{"compound": "Y3RhPd2Sn3", "space_group": "P-62m", "system": "(10-10) slab, 13.0 Å film", "method": "DFT-LDA", "work function [eV]": 3.07}
{"compound": "Rh2In3", "space_group": "P-3m1", "system": "(0001) surface, 16.4 Å film", "method": "DFT-LDA", "work function [eV]": 4.56}
{"compound": "CrAl8", "space_group": "I4/mmm", "system": "(001) slab, 7.8 Å film", "method": "r2SCAN meta-GGA", "work function [eV]": 4.43}
{"compound": "rock-salt indium(II) selenide", "space_group": "Fm-3m", "system": "(001) slab, 8.7 Å film", "measured": "InSe (R3m): work function 4.5 eV ((001) face, XPS secondary-electron cutoff)", "method": "r2SCAN+SOC", "work function [eV]": 4.33}
{"compound": "TaMo3", "space_group": "C2/m", "system": "(100) slab, 6.3 Å film", "method": "DFT (PBEsol)", "work function [eV]": 4.05}
{"compound": "Ti3CoSi2", "space_group": "Pnnm", "system": "(001) slab, 11.2 Å film", "method": "HSE06 hybrid DFT", "work function [eV]": 4.07}
{"compound": "niobium(IV) telluride", "space_group": "P6_3/mmc", "system": "two-dimensional structure, 1 layer", "method": "r2SCAN+D3(BJ)", "work function [eV]": 4.71}
{"compound": "Sc5IrZn4", "space_group": "P4/mmm", "system": "(101) slab, 12.8 Å film", "method": "HSE06 hybrid DFT", "work function [eV]": 3.45}
{"compound": "HfTi2AlN", "space_group": "Cmcm", "system": "(110) slab, 8.9 Å film", "method": "DFT (PBEsol)", "work function [eV]": 3.48}
{"compound": "BaSn2Ge2", "space_group": "I4/mmm", "system": "(100) slab, 9.8 Å film", "method": "DFT (PBEsol)", "work function [eV]": 3.53}
{"compound": "FeCoNi", "space_group": "Pnma", "system": "(001) surface, 14.9 Å film", "method": "DFT (PBEsol)", "work function [eV]": 4.27}
{"compound": "RhPtPd2Ga2", "system": "(110)-oriented slab, about 7 Å thick (on the ordered crystal's own axes), with Al for the outermost Ga", "method": "DFT (PBEsol)", "work function [eV]": 4.70}
{"compound": "MoPt4", "space_group": "I4/mmm", "system": "(110) surface, 7.7 Å film", "method": "DFT (PBEsol)", "work function [eV]": 5.26}
{"compound": "MgZn2-type YRu2", "system": "(10-10) slab, 4.5 Å film", "method": "DFT (PBEsol)", "work function [eV]": 3.17}
{"compound": "ZrAg2In", "space_group": "Fm-3m", "system": "(110) slab, 9.5 Å film", "method": "BEEF-vdW", "work function [eV]": 4.60}
{"compound": "PdPtSb2", "space_group": "P-3m1", "system": "(10-10) slab, 10.7 Å film", "method": "r2SCAN+SOC", "work function [eV]": 4.66}